First-principles data

Formula & Space group & System & Functional & Remark & Result & measured \\
\hline
Pt$_{2}$Au$_{4}$GaSn$_{5}$ & P1, no. 1 & close pair & r2SCAN meta-GGA & - & DOS near E$_{F}$ (about ±0.4 eV) 0.352 states/eV per atom; pair association energy (negative favors association) -0.100 eV & - \\
dicadmium stannate & Pbam, no. 55 & - & HSE06 hybrid DFT & - & unit cell dimension a 5.568 Å; unit-cell parameter b 9.969 Å; lattice parameter c 3.194 Å; density 7.634 g/cc; mean nearest-neighbour distance 2.123 Å; average distance between Cd and its 6 nearest neighbours 2.345 Å & a = 5.546, b = 9.888, c = 3.193 Å (diffraction, on the paper's own axes) \\
Nb$_{8}$FeCo$_{7}$Si$_{8}$ & P-4m2, no. 115 & far pair & GAM & doubtful: the moment doesn't fit the electron count, so bands are partly filled on this k-mesh & total spin magnetic moment of the cell 1.343 μB; max. atomic spin moment m$_{s}$ 0.725 μB & - \\
CoNiAs & Pnma, no. 62 & (010) slab, 5.2 Å film & DFT-LDA & - & vacuum work function 4.66 eV & - \\
MgPt$_{4}$Ni$_{2}$Pd$_{2}$ & Imm2, no. 44 & - & DFT (PBEsol) & - & mixing energy relative to MgPt$_{4}$Pd$_{4}$ and MgPt$_{4}$Ni$_{4}$ in the I4/mmm structure 18.46 meV per atom; ν$_{H}$ 0.324; v$_{L}$ (polycrystal) 4.626 km/s; speed of sound (shear waves, polycrystal) 2.359 km/s; Debye temperature from elastic wave velocities 326.7 K & - \\
Ge3P4 & P-43m & neutral Cu interstitial, 28-atom cell & DFT (PBEsol) & - & calculated energy gap between occupied and unoccupied states 0.000 eV & - \\
KTlInF$_{7}$ & Amm2, no. 38 & - & r2SCAN meta-GGA & - & calculated bandgap 3.29 eV & - \\
CaMgYZn & F-43m, no. 216 & (110) slab, 7.8 Å film & r²SCAN+SOC & - & γ$_{surf}$ 0.85 J/m2 & - \\